Computed values

Within r2SCAN+rVV10, the (110) surface of Sc$_{6}$Ru$_{7}$Al$_{16}$ [Fm$\bar{3}$m, no. 225] is found to have a surface energy per unit area of 2.00 J m-2. Ca$_{2}$ZrSi$_{4}$O$_{12}$ [P2$_{1}$/m, no. 11] was studied in a hybrid's calculation of manganese's light (HSE06 ΔSCF on r2SCAN+U's structure, scaled to measurement), where its emission energy E$_{em}$ of Mn²⁺ equals 2.145 eV. Si$_{2}$Se [P2/c, no. 13] was studied in HSE06, where its calculated min. direct gap equals 2.06 eV. Within r2SCAN, the (10$\bar{1}$) surface of Sr$_{16}$SbSi$_{7}$O$_{32}$ [P1, no. 1] (remark: perhaps lowered by a distortion) is found to have a surface energy per unit area of 0.89 J m-2. The (210) surface of Mn2CoAl [F-43m] was studied in r2SCAN, where its WF equals 4.19 eV. tetragonal scheelite BiVO$_{4}$ was studied in r2SCAN+rVV10, where its elastic shear modulus equals 50 GPa and its E equals 135 GPa. Within r2SCAN, monoclinic HfMo$_{2}$O$_{8}$ [C2/c, no. 15] is found to have a net magnetic moment μ of 0.00 μ_B/atom. TcPd15Se32 [P-1, triclinic] was studied in r2SCAN, where its ρ$_{calc}$ equals 7.03 g/cm³, its decomposition energy (negative if stable) equals 47 meV atom⁻¹, its energy of cohesion equals 3.39 eV atom⁻¹ and its Fermi-level density of states equals 0.16 per eV per atom.